Computed values

Task: estimate the DFT-r2SCAN result for V7Ni (space group Im-3m).
Answer: B0 200 GPa

Q: What does LAK give for BaCaAsBr (space group R-3m)?
A: The effective mass of electrons is 0.69 mₑ.

Q: What does DFT-r2SCAN give for CoPtAs (space group P4/nmm)?
A: The formation energy per atom is -0.12 eV/atom.

Task: estimate the DFT-HSE06 result for MnCuCoAl (space group F-43m).
Answer: average DOS within approximately ±0.2 eV of the Fermi level 0.178 states/eV per atom, spin polarization near EF 33.86 %, Voigt–Reuss–Hill shear modulus 73.26 GPa, Hill-averaged Young's modulus 181.5 GPa, second-order elastic constant C11 165.4 GPa and second-order elastic constant C12 90.93 GPa

Task: estimate the DFT-HSE06 result for Pt2Mg3 (space group P-3m1) (remark: without LO-TO splitting).
Answer: highest phonon wavenumber at q = 0 (without LO–TO splitting) 303 1/cm

Q: What does DFT-HSE06 give for Y3Ni2Ag3 (space group P-62m) (+2% isotropic strain within the (0001) plane)?
A: The calculated band gap is 0.00 eV.

Task: estimate the DFT-r2SCAN result for Ti3S5 (space group C2/c).
Answer: volume per atom 18.2 Å^3/atom

Q: What does DFT-PBEsol give for Ce2PdIn8 (space group P4/mmm) (uniaxial strain ∥ [100]: -1.5%)?
A: The highest spin magnetic moment among all atomic sites is 0.494 μ_B, the energy relative to the unstrained structure is 1.908 meV per atom and the uniaxial stress σ (positive in tension) is -1.589 GPa.

Task: estimate the DFT-PBEsol result for Mg2Cd5S7 (space group R3m).
Answer: volume per atom 24.1 Å^3/atom

Q: What does SevenNet-0 (machine-learned potential) give for Y4SiPTeSe (space group Imma) (C2/m atomic arrangement with 100% mixed pairs)?
A: The formation energy per atom is -1.39 eV/atom.

Task: estimate the PBEsol+SOC result for PuSe2 (plutonium diselenide) (space group P4/nmm).
Answer: average DOS within approximately ±0.2 eV of the Fermi level 1.992 states/eV per atom, highest spin magnetic moment among all atomic sites 4.656 μ_B and largest absolute orbital contribution to an atom's magnetic moment 2.472 μ_B

Q: What does DFT-PBEsol give for Ti4InPbN2 (space group P-6m2) (-3.6% isotropic strain within the (0001) plane)?
A: The average DOS within approximately ±0.2 eV of the Fermi level is 0.544 states/eV per atom, the energy relative to the unstrained structure is 21.34 meV per atom and the half-trace of the in-plane stress tensor (compression negative) is -7.078 GPa.

Q: What does PBEsol+DMFT give for RhSb2 (space group P21/c) (-1.2% uniaxial strain along [100])?
A: The largest persistent d-electron local moment in the paramagnet is 0.000 μ_B, the largest instantaneous d-shell moment m_inst is 1.144 μ_B and the mass enhancement factor is 1.032.

Task: estimate the DFT-PBEsol result for K4Na2SbBi (space group P-6m2) (remark: doubtful: the gap is so narrow that the bands may be inverted).
Answer: effective mass of electrons 0.07 mₑ

Task: estimate the DFT-PBEsol result for Pb2SnTiO6 (space group P4mm).
Answer: polycrystalline longitudinal elastic wave velocity vl 4.767 km/s, transverse sound velocity vt of the polycrystalline aggregate 2.509 km/s and ΘD (elastic) 353.7 K

Task: estimate the DFT-PBEsol result for NiRhF6 (space group P-3).
Answer: volume per atom 11.4 Å^3/atom

Task: estimate the r²SCAN+SOC result for Ru4ZnGa5 (space group P4/mmm).
Answer: average DOS within approximately ±0.2 eV of the Fermi level 0.523 states/eV per atom

Task: estimate the DFT-r2SCAN result for Mg6PbO8 (space group Fm-3m).
Answer: B0 134 GPa

Q: What does DFT-PBEsol give for CdGaSbSe (space group R3m)?
A: The formation energy per atom is -0.33 eV/atom.

In the lab, unstrained Ta2O5 (Pmmm) shows a volume of 12.73 Å³/atom (diffraction).
Task: estimate the DFT-HSE06 result for B-tantalum(V) oxide (uniaxial strain ∥ [100]: -1.5%).
Answer: volume per atom 11.9 Å^3/atom

Q: What does BLYP give for TaCu (space group Pm-3m)?
A: The average DOS within approximately ±0.2 eV of the Fermi level is 0.550 states/eV per atom and the ⟨vF⟩ is 3.619 10⁵ m/s.

Q: What does DFT-r2SCAN give for Ba2SrSn2O7 (space group I4/mmm) (P = 15 GPa) (remark: doubtful)?
A: The hole effective mass (harmonic mean over directions) is 2.169 mₑ.

In experiments on BiInS3 (Pnma), the band gap is 1.3 eV (film, 500 nm, optical absorption).
Task: estimate the r²SCAN+D3(BJ) result for BiInS3 (space group R3m).
Answer: calculated smallest direct gap 1.517 eV

Q: What does r²SCAN+D3(BJ) give for tetragonal cesium lead tribromide?
A: The calculated band gap is 2.21 eV.